{"formula": "CaPr7Nb8O32", "sg": "C2", "xc": "r²SCAN", "remark": "4f moments left out; the magnetic order is undecided", "maximum local moment m_max [Bohr magnetons]": 0.06, "magnetisation μ_0M [T]": 0.01}
{"formula": "scheelite-type MoBaO4", "case": "(001) surface plane", "xc": "r2SCAN+rVV10", "electron affinity χ from a semilocal functional [eV]": 2.87, "semilocal IP [eV]": 7.29}
{"formula": "h-InYO3", "case": "Sn dopant on an In site", "xc": "the study of a defect (r2SCAN, against HSE06's band edges)", "formation energy of the defect with the Fermi level at mid-gap, under growth conditions that favour it [eV]": -0.79}
{"formula": "rhombohedral TiZrC2", "sg": "#166", "xc": "PBEsol", "B_0 [GPa]": 248}
{"formula": "orthorhombic SnNiDy", "sg": "#62", "xc": "r²SCAN", "B_0 [GPa]": 98}
{"formula": "rhombohedral LiSb2Te4", "sg": "#166", "xc": "r2SCAN+D4", "resistivity–MFP product [10⁻¹⁶ Ω m²]": 30.1, "resistivity–mean free path product along the most favorable axis [10⁻¹⁶ Ω m²]": 25.0, "worst-axis ρλ product [10⁻¹⁶ Ω m²]": 51.4, "spin polarization of the current (negative for minority spin) [%]": 0.00}
{"formula": "B19 IrW", "xc": "r2SCAN, at 300 K with vibrations", "V(300 K) from r2SCAN with phonon contributions [Å^3/atom]": 14.96, "expt.": "volume = 14.78 Å³/atom (diffraction)"}
{"formula": "monoclinic TlAu2Pd8", "sg": "#12", "case": "(51-1) surface plane", "xc": "r²SCAN", "surface energy [J/m2]": 1.3}
{"formula": "Tl-2201 (CuBa2Tl2O6)", "sg": "#139", "xc": "r²SCAN", "shear modulus G [GPa]": 41, "modulus of elasticity [GPa]": 106}
{"formula": "triclinic RuCo8Ge8Te7", "sg": "#1", "xc": "r²SCAN", "shear modulus G [GPa]": 76, "modulus of elasticity [GPa]": 186}
{"formula": "DyMnSi", "sg": "Pnma", "xc": "r²SCAN", "remark": "4f moments left out", "total magnetic moment per atom [Bohr magnetons per atom]": 0.0}
{"formula": "trigonal Ba3P6O6N8", "sg": "#147", "xc": "a search for surface states (r2SCAN)", "remark": "may differ on a face or cut of like energy", "calculated extent of unoccupied surface states into the band gap [eV]": 1.47, "calculated in-gap extent of occupied surface states above the bulk VBM [eV]": 0.00, "calculated total extent of surface states into the band gap [eV]": 1.47}